DFT results

SrMgAuSi2 (space group I-4m2)
functional: SG4
formation enthalpy: -0.5 eV/atom

rhombohedral ordered Ga0.5In0.5S (space group No. 166)
functional: r2SCAN
wavenumber of the lowest-lying optical phonon at the Brillouin zone centre (negative if imaginary): -73.81 1/cm

trigonal TaWTi2S8 (tantalum tungsten titanium sulfide) (space group No. 156)
functional: rVV10
B_0: 51 GPa

rhombohedral ScInS2 (scandium indium sulfide) (space group No. 166)
functional: PBEsol
single-crystal elastic constant C33: 111.8 GPa
single-crystal elastic constant C44: 28.60 GPa
ν (Hill average): 0.257
longitudinal sound speed in the polycrystalline material: 4.738 km s⁻¹
transverse elastic wave velocity in the polycrystal: 2.711 km s⁻¹
Debye temperature (elastic): 322.2 K

tetragonal Ta3In intermetallic (space group No. 123)
functional: PBEsol
average volume per atom: 18 Å3/atom

CoFCl (space group P21/m)
functional: PBEsol+DMFT
maximum long-time d-shell magnetic moment in the paramagnetic phase: 2.908 μB
instantaneous d-shell moment (maximum over sites): 2.924 μB

monoclinic HfSnO4 (hafnium tin oxide) (space group No. 15)
functional: SevenNet-l3i5 (machine-learned potential)
formation enthalpy: -2.5 eV/atom

rhombohedral SrPtAl2 intermetallic (space group No. 166)
functional: PET-OMat-S (machine-learned potential)
Voigt–Reuss–Hill shear modulus: 31.51 GPa
Young's modulus (Voigt–Reuss–Hill average): 80.23 GPa
single-crystal elastic constant C11: 159.9 GPa
single-crystal elastic constant C12: 46.11 GPa
single-crystal elastic constant C13: 21.94 GPa
single-crystal elastic constant C33: 74.95 GPa

monoclinic PbCdC4N4S4 (space group No. 5)
functional: PBEsol
B_0: 11 GPa

tetragonal CdIn3Ga8 intermetallic (space group No. 115)
functional: PET-OMat-S (machine-learned potential)
frequency of the highest optical mode at Γ in the computed cell: 202.7 1/cm

ZrGe2S5Te (space group Cm)
functional: r2SCAN+SOC
hole effective mass (harmonic mean over directions): 0.852 m_0

cubic Ca3MgTe4 (calcium magnesium telluride) (space group No. 215)
functional: HSE06
remark: doubtful: it includes the strain energy of another functional's geometry
ΔE_mix vs. F-43m MgTe and F-43m CaTe: 17.13 meV per atom

tetragonal CaPtAu2 intermetallic (space group No. 123)
functional: optPBE-vdW
wavenumber of the lowest-lying optical phonon at the Brillouin zone centre (negative if imaginary): 85.01 1/cm

B1 CdO, uniaxial [001] strain of -2.4%, laterally clamped
functional: PBEsol
remark: without LO-TO splitting
highest Γ-point phonon frequency: 320 1/cm
measured: unstrained CdO (rocksalt, Fm-3m): highest zone-centre phonon = 262 cm⁻¹ (infrared measurements)

ScAl2N3 (space group Imm2)
functional: r2SCAN
average volume per atom: 12 Å3/atom

orthorhombic NaSbS3 (space group No. 36)
functional: LDA
average volume per atom: 21 Å3/atom

rhombohedral In2GaAlP4 (indium gallium aluminum phosphide) (space group No. 160), same cell size and shape as In2GaAlAs4
functional: evGW0@PBEsol
calculated energy gap: 1.2 eV
measured: unstrained Al0.25Ga0.25In0.5P (alloy, F-43m): band gap = 2.25 eV (disordered alloy, at direct-indirect crossover composition)

monoclinic La3YIn4S12 (lanthanum yttrium indium sulfide) (space group No. 6)
functional: r2SCAN
conduction-band effective mass: 0.95 m_0

DyZr2N3 (space group P-3m1)
functional: HSE06
density of states N(E) averaged over approximately E_F ± 0.2 eV: 0.430 states/eV per atom
spin polarisation near the Fermi level: -51.29 %
maximum spin magnetic moment on a single atom: 4.756 μB

CaCdAsH (space group P63mc)
functional: MS-B86bl
calculated E_g^dir: 1.307 eV

orthorhombic ordered Al0.5In0.5Sc (space group No. 63), same cell size and shape as MgSc2In
functional: HSEsol
density of states N(E) averaged over approximately E_F ± 0.2 eV: 0.407 states/eV per atom

LaYMo2B2N2 (space group P4mm)
functional: r2SCAN
intrinsic resistivity at 300 K: 15 μΩ-cm

La2AlCd (space group P4/mmm), on the lattice of La2InCd
functional: r2SCAN
remark: without LO-TO splitting
highest Γ-point phonon frequency: 186 1/cm

L11 PdPt (space group No. 166)
functional: PBEsol
density of states N(E) averaged over approximately E_F ± 0.2 eV: 1.890 states/eV per atom
average v_F: 3.525 10⁵ m/s

orthorhombic Al2Ga3P3Sb2 (space group No. 44)
functional: r2SCAN+D3(BJ)
average volume per atom: 23 Å3/atom

trigonal Sr3As2 (strontium arsenide) (space group No. 164)
functional: PBEsol+D3
remark: doubtful: it includes the strain energy of another functional's geometry
formation enthalpy: -1.2 eV/atom
measured: Sr3As2 (phase not stated): formation enthalpy = -147.3 kcal/mol (298 K)

tetragonal ordered GaSb0.2As0.8 (space group No. 82)
functional: HSE06
mass density: 5.317 g/cm³
mean NN distance: 2.480 angstrom
cell length a: 9.126 angstrom
lattice parameter c: 5.775 angstrom
⟨d_NN⟩ (Sb site, 4-fold coordination): 2.623 angstrom

monoclinic B2S2O9 (space group No. 5)
functional: r2SCAN+D3(BJ)
wavenumber of the lowest-lying optical phonon at the Brillouin zone centre (negative if imaginary): 98.87 1/cm

Ga2Al5As5Bi2 (space group R3m)
functional: PBEsol
formation enthalpy: -0.2 eV/atom

TiPd2In (space group Fm-3m)
functional: BEEF-vdW
single-crystal elastic constant C44: 62.30 GPa
ν (Hill average): 0.392

Zr2Sn (space group I4/mmm)
functional: r2SCAN
mass density: 7.407 g/cm³
mean NN distance: 3.073 angstrom
cell length a: 3.728 angstrom
lattice parameter c: 9.715 angstrom
⟨d_NN⟩ (Zr site, 14-fold coordination): 3.299 angstrom

MoPt2-type CrNi2 (space group Immm)
functional: PBEsol
calculated energy gap: 0.0 eV